Computed values

PBEsol run on Si5Ge2Sn3 (Cm) finished: minimum distance from Sn to its nearest neighbors = 2.558 Å, maximum first-shell Sn–neighbour separation r_max = 2.785 Å
SevenNet-0 (machine-learned potential) run on anatase-type SnO2 finished: C44 = 28.69 GPa, Hill-averaged Poisson ratio = 0.366, polycrystalline longitudinal elastic wave velocity v_l = 5.670 km s⁻¹, S-wave velocity of the polycrystalline material = 2.606 km s⁻¹, Debye temperature from elastic constants = 360.7 K [experiment: SnO2 (P42/mnm): Poisson's ratio 0.291 (polycrystal, 293 K), transverse speed of sound 3.75 km/s (polycrystal, ultrasonic), Debye temperature 570 K; SnO2 (rutile, P42/mnm): longitudinal speed of sound 6.91 km/s (polycrystal)]
PBE+D3(BJ) run on SnMgO2 (P4mm), under 6 GPa finished: V/N = 14.5 Å³ per atom
PBE+D3(BJ) run on Na2PbO2 (P212121) finished: calculated bandgap = 2.24 eV
r²SCAN run on ZrTiSi2O8 (P321), ordered, space group P321, 0% unlike pairs finished: mass per unit volume = 2.301 g cm⁻³, average nearest-neighbor distance ⟨d_NN⟩ = 1.724 Å, lattice constant a = 5.293 Å, lattice parameter c = 19.23 Å
WC run on GaAl3O6 (Cm), ε_[100] = +2%, uniaxial finished: harmonic mean of the directional hole effective masses = 4.359 m_e
PBE run on cubic perovskite RbCdF3, under +2.25% shear between [001] and [110] finished: mean clamped-ion dielectric constant = 2.428, n_∞ (orientational average) = 1.558
PBE run on SnSi7 (P-43m) finished: G_H = 53.60 GPa, aggregate Young's modulus Y (VRH) = 131.0 GPa, C11 = 133.3 GPa, C12 = 51.30 GPa, C44 = 64.13 GPa